DFT results

With DFT-PBEsol, we obtain for 2H-SiC [#186] (+0.8% uniaxial strain along [1-100]) (remark: without LO-TO splitting) a highest zone-center phonon frequency of 825 cm-1. As measured, unstrained SiC (3-layer polytype, F-43m) has a highest zone-centre phonon of 795 cm⁻¹ (Raman).